Simulation summary

Compound  Space group  System  experiment  Functional  Formation energy [eV/atom]
BaZn2Sb2  #62  -  -  r2SCAN+rVV10  -0.67
Rb2AgAuBr6  #139  -  -  r2SCAN+rVV10  -1.01
sodium selenide (Na2Se)  #194  -  Na2Se (Fm-3m): formation enthalpy -343 kJ/mol (reaction calorimetry in liquid ammonia)  HSE06+D3  -1.06
LiPaO3  #59  -  -  r2SCAN  -3.37
KPb3(B3O6)(SO4)2  P3  -  -  r2SCAN+rVV10  -1.90
NiV4S8  C2/m  -  -  PBEsol  -0.93
Ag2Ga3Cl13  #8  -  -  r2SCAN+rVV10  -1.09
Li2PtO2  #71  without spin polarization  -  r2SCAN  -1.47
CsRbCaSi4  #11  -  -  r2SCAN  -0.24
CuInGaO4  #10  -  -  r2SCAN  -1.59
CsKCrI4  I-4m2  -  -  r2SCAN  -1.23
BaRhSi  #198  -  -  r2SCAN+rVV10  -0.74
Sr4ZrRu3O12  #14  -  -  r2SCAN  -2.44
K3Cu3MnF12  #15  -  -  HSE06  -2.40
TiNbAlB6  P-6m2  no spin  -  r2SCAN  -0.63
KNaFe2AuO3  #5  -  -  r2SCAN  -1.17
Yb3Au4  #148  -  -  r2SCAN  -0.91
BiScF6  #74  -  -  PBE  -3.16
TlSbTeSe  #11  -  -  r2SCAN+rVV10  -0.29
Zr8H9  #155  -  -  PBEsol  -0.47
GdPt5  #191  -  -  PBE  -0.69
CsTl2Cl3  #164  -  -  PBE  -1.32
LiBiTe2  #141  -  -  rev-vdW-DF2  -0.49
BaHgSn  #194  -  -  r2SCAN+rVV10  -0.72